Calculations on GaB4P4As [#160] with SevenNet-0 (machine-learned potential) yield an atomic volume of 14 Å^3/atom.
Calculations on ordered Si0.5Ge0.5 [#119] with GGA-PBE yield an atomic volume of 22 Å^3/atom.
Calculations on Ni12Sn3Sb [#25] with GGA-PBEsol yield an atomic volume of 12 Å^3/atom.
With GGA-PBEsol, we obtain for Li2TiWO6 [#123] an atomic volume of 11 Å^3/atom.
As measured, LaCu2 (P6/mmm) at ambient pressure has a volume of 20.81 Å³/atom (diffraction). With GGA-PBEsol, we obtain for LaCu2 [#191] (at 1 GPa) an atomic volume of 19 Å^3/atom.
Calculations on Ag3Ga [Pm-3m] with GGA-PBEsol yield an atomic volume of 16 Å^3/atom.
Calculations on In2GaP3 [P3m1] with GGA-PBE yield an atomic volume of 25 Å^3/atom.
Calculations on Nb2S5 [Pbam] (at 7.5 GPa) with PET-OMat-S (machine-learned potential) yield an atomic volume of 20 Å^3/atom.
With SevenNet-0 (machine-learned potential), we obtain for LaNbInC [#186] an atomic volume of 20 Å^3/atom.
With GGA-PBEsol, we obtain for ordered Mg0.2Hg0.8S [#82] (-3% uniaxial strain along [110]) an atomic volume of 25 Å^3/atom.
Experimentally, unstrained CrN (Fm-3m) has a volume of 8.92 Å³/atom (diffraction). With MACE-MPA-0 (machine-learned potential), we obtain for CrN [#139] (+2.4% biaxial strain in the (001) plane) an atomic volume of 9 Å^3/atom.
Calculations on MnFe2Ni5 [#21] (+2% biaxial strain in the (001) plane) with MEAM (force field) yield an atomic volume of 12 Å^3/atom.